rhombohedral Rb2CdSe2O6 (R-3m, no. 166), arsenic-on-oxygen substitution (As_O), substituted fraction x = 1/24 by r2SCAN+D4 => calculated width of the largest electronic gap close to E_F 2.105 eV, calculated ε(lowest unoccupied) − ε(highest occupied) 0.927 eV [expt.: undoped Rb2CdSe2O6 (R-3m): band gap = 4.75 eV (powder, UV-vis diffuse reflectance)]
wolframite-type scandium tantalate (P2/c, no. 13), molybdenum-on-tantalum substitution (Mo_Ta), substituted fraction x = 1/4 by DD-RSH-CAM (remark: doubtful) => calculated width of the largest electronic gap close to E_F 3.320 eV
orthorhombic TlHgCl3 (Pnma, no. 62) by rev-vdW-DF2 (remark: doubtful: it relaxed to a cell whose proportions differ from the given one's by over 8%) => calculated width of the largest electronic gap close to E_F 2.109 eV, calculated ε(lowest unoccupied) − ε(highest occupied) 2.109 eV [expt.: band gap = 2.74 eV (single crystal, 292 K, optical absorption edge)]
wurtzite gallium nitride (P6_3mc, no. 186), nickel-on-gallium substitution (Ni_Ga), substituted fraction x = 1/18 by HSE => calculated width of the largest electronic gap close to E_F 2.222 eV, calculated ε(lowest unoccupied) − ε(highest occupied) 2.222 eV, total spin magnetic moment of the cell 3 μB, maximum local spin moment 1.887 μB [expt.: undoped GaN (wurtzite, P63mc): band gap = 3.39 eV (298 K)]
rhombohedral ordered Ga0.4Al0.6P0.2As0.8 (R3m, no. 160), neutral arsenic on the phosphorus site (As_P), supercell of 70 atoms by CAM-B3LYP => calculated width of the largest electronic gap close to E_F 4.678 eV, calculated ε(lowest unoccupied) − ε(highest occupied) 4.678 eV
Ga8TeSe5S2 (P3m1), neutral Se vacancy (site 5 of 5), 48-atom cell by HSE06+D3(BJ) => calculated width of the largest electronic gap close to E_F 0.523 eV, calculated ε(lowest unoccupied) − ε(highest occupied) 0.523 eV
Ge2Bi3SbTe8 (P1) by vdW-DF-cx => calculated width of the largest electronic gap close to E_F 0.615 eV, calculated ε(lowest unoccupied) − ε(highest occupied) 0.615 eV
cotunnite HfO2 (Pnma) by r2SCAN+rVV10 => calculated width of the largest electronic gap close to E_F 3.925 eV, calculated ε(lowest unoccupied) − ε(highest occupied) 3.925 eV [expt.: HfO2 (amorphous): band gap = 5.7 eV (electron energy loss spectroscopy)]
trigonal ordered ZnSe0.25Te0.75 (P3m1, no. 156), aluminum-on-zinc substitution (Al_Zn) (site 2 of 4), Al doping level: 25% by HSE => calculated width of the largest electronic gap close to E_F 0.454 eV, calculated ε(lowest unoccupied) − ε(highest occupied) 0.000 eV
monoclinic Ba5CrN5 (C2/m, no. 12) by r2SCAN50 (remark: doubtful) => calculated width of the largest electronic gap close to E_F 2.033 eV
monoclinic Nb4Pt5Ge5 (C2, no. 5), neutral missing platinum atom (v_Pt) (7-fold site), supercell of 28 atoms by r²SCAN => calculated width of the largest electronic gap close to E_F 0.704 eV, calculated ε(lowest unoccupied) − ε(highest occupied) 0.704 eV
SnGe3O8 (Pmmm) by HSE => calculated width of the largest electronic gap close to E_F 3.131 eV, calculated ε(lowest unoccupied) − ε(highest occupied) 3.131 eV